rock salt hafnium(IV) carbide, (001) facet, 7.0 Å film by RPBE → DOS within ~0.2 eV of EF 0.157 states/eV per atom
Ga3 In1 Te4 (P3m1), point defect Si_Ga (site 1 of 6), 5.56% Si by PBE+D3(BJ) → computed energy separation between the highest filled and lowest empty states 0.000 eV
Ge4 S1 Se3 (Pm), point defect B_Ge (site 3 of 4), 1 in 16 by HSEsol → computed energy separation between the highest filled and lowest empty states 0.598 eV, M_tot per cell 1 μB, largest on-site spin moment 0.305 μB
Mn (P4132), (001) surface, 5.9 Å film by GGA-PBE (remark: doubtful) → computed band-gap energy 0.00 eV; vs lab value: bulk Mn (P4132): band gap = 0 eV (a metal, no gap)
orthorhombic zinc(II) chloride by PET-OMat-S+D3(BJ) (machine-learned potential) → cell volume per atom 24.7 Å³/atom; vs lab value: ZnCl2 (P21/c): volume = 25.10 Å³/atom (diffraction)
β-GaS (P63/mmc), sheet, 4 layers by LDA → conduction band minimum below the vacuum level 4.26 eV
Ni1 Pd1 Si2 (Pmn21) by GGA-PBE (remark: doubtful: it includes the strain energy of another functional's geometry) → formation enthalpy -0.44 eV atom⁻¹
Bi2O2Se (I4/mmm) by HSE06+D3(BJ) → computed band-gap energy 1.14 eV
Hf1 Se3 Te1 Zr1 (Pm), nanosheet, 1 layer by GGA-PBEsol (remark: doubtful) → DOS within ~0.2 eV of EF 0.131 states/eV per atom
C54 titanium disilicide (Fddd), point defect Nb_Ti, 1 in 12 by SevenNet-l3i5 (machine-learned potential) → substitutional energy 0.09 eV
K3 O2 Pt1 (P42/mnm) by rev-vdW-DF2 (remark: doubtful) → DOS within ~0.4 eV of EF 0.744 states/eV per atom
Ga4B2P5Sb (P3m1), neutral P-on-B antisite (site 2 of 2), 36-atom cell, from the pure elements by PET-OMAD-S (machine-learned potential) → defect formation energy 0.55 eV
AlB2-type YB2 (P6/mmm), (11-20) surface, 9.8 Å film by r²SCAN → DOS within ~0.2 eV of EF 0.470 states/eV per atom
C3 Nb1 Ta1 Ti1 (P3m1), (11-20) facet, 4.6 Å film by GGA-PBE (remark: doubtful: it includes the strain energy of another functional's geometry) → specific surface energy 3.56 J/m^2
La1 Pd5 (P6/mmm) by GGA-PBEsol → unit-cell parameter a 5.297 Å, unit-cell parameter c 4.422 Å; vs lab value: a = 5.3, c = 4.431 Å (diffraction)
SnO2 (tin(IV) oxide) (P3221) by SevenNet-0 (machine-learned potential) → cell volume per atom 17.7 Å³/atom; vs lab value: SnO2 (P42/mnm): volume = 11.91 Å³/atom (diffraction)